tetragonal Cs<sub>2</sub>ZnF<sub>5</sub> (space group P4/mmm, No. 123), +1% biaxial strain in the (001) plane by MS-PBEl => cell volume per atom 23.5 Å³/atom
tetragonal YLuV<sub>2</sub>Se<sub>8</sub> (space group I-4, No. 82) by BLYP => cell volume per atom 26.7 Å³/atom
orthorhombic La<sub>2</sub>NiZnSi<sub>2</sub> (space group Pmm2, No. 25) by PET-OMat-S (machine-learned potential) => cell volume per atom 21.6 Å³/atom
CsRbCd2P2 (space group P4mm), -1.6% biaxial strain in the (001) plane by DFT-LDA => cell volume per atom 26.1 Å³/atom
monoclinic NbWS<sub>4</sub> (space group P2/m, No. 10) by vdW-DF2 => cell volume per atom 20.8 Å³/atom
rhombohedral V<sub>4</sub>Cr (space group R-3m, No. 166) by HSE => cell volume per atom 12.6 Å³/atom
tetragonal AuPd<sub>3</sub> (space group I4/mmm, No. 139) by PET-MAD-S 1.6 (machine-learned potential) => cell volume per atom 15.6 Å³/atom
rhombohedral PdPtH<sub>6</sub> (space group R-3, No. 148) by rev-vdW-DF2 => cell volume per atom 8.5 Å³/atom
TaRhNiCu (space group I-4m2) by r²SCAN => cell volume per atom 13.3 Å³/atom
monoclinic Sn<sub>2</sub>Bi<sub>2</sub>S<sub>5</sub> (space group Cm, No. 8) by AM05 => cell volume per atom 26.2 Å³/atom
RhPdCuAl (space group F-43m), at 3 GPa by SOGGA => cell volume per atom 12.8 Å³/atom
rhombohedral InScO<sub>2</sub> (space group R-3m, No. 166) by SG4 => cell volume per atom 15.2 Å³/atom
trigonal BaAu<sub>2</sub>AgZn<sub>2</sub> (space group P-3m1, No. 164) by PBEsol+D3 => cell volume per atom 20.9 Å³/atom
monoclinic BiSbSeTe<sub>2</sub> (space group P2/m, No. 10) by vdW-DF3-opt1 => cell volume per atom 31.2 Å³/atom
tetragonal ordered GaP<sub>0.5</sub>As<sub>0.25</sub>Sb<sub>0.25</sub> (space group I-42m, No. 121) by GGA-PBEsol => cell volume per atom 22.6 Å³/atom
CuInSe2 (space group P-4m2), +3% biaxial strain in the (001) plane by rSCAN => cell volume per atom 25.0 Å³/atom; vs experiment: unstrained CuInSe2 (I-42d): volume = 24.30 Å³/atom (293 K, diffraction)
CaRh2GaSi (space group I4mm) by PET-OMat-S (machine-learned potential) => cell volume per atom 17.8 Å³/atom
monoclinic K<sub>3</sub>Sc<sub>3</sub>Se<sub>2</sub>STe<sub>3</sub> (space group Cm, No. 8) by optB88-vdW => cell volume per atom 28.5 Å³/atom
monoclinic ordered Sn<sub>0.375</sub>Ge<sub>0.25</sub>Si<sub>0.375</sub> (space group Cm, No. 8) by GFN1-xTB (tight binding) => cell volume per atom 26.3 Å³/atom
LiNbRhIn (space group F-43m) by PET-MAD-S 1.6+D3(BJ) (machine-learned potential) => cell volume per atom 15.5 Å³/atom
tetragonal CdSn<sub>3</sub>S<sub>4</sub> (space group P4/mmm, No. 123) by r2SCAN+SOC => cell volume per atom 23.5 Å³/atom
orthorhombic Ti<sub>2</sub>VSi<sub>3</sub> (space group Amm2, No. 38), +1.6% biaxial strain in the (100) plane by GGA-PBEsol => cell volume per atom 13.8 Å³/atom
tetragonal ordered Ta<sub>0.5</sub>Nb<sub>2.5</sub>Si (space group P-4m2, No. 115) by r2SCAN+D3(BJ)-ATM+SOC => cell volume per atom 16.4 Å³/atom
rhombohedral ordered YTe<sub>0.5</sub>Se<sub>0.5</sub> (space group R3m, No. 160), -1.5% uniaxial strain along [11-20] by PET-OMat-S (machine-learned potential) => cell volume per atom 26.5 Å³/atom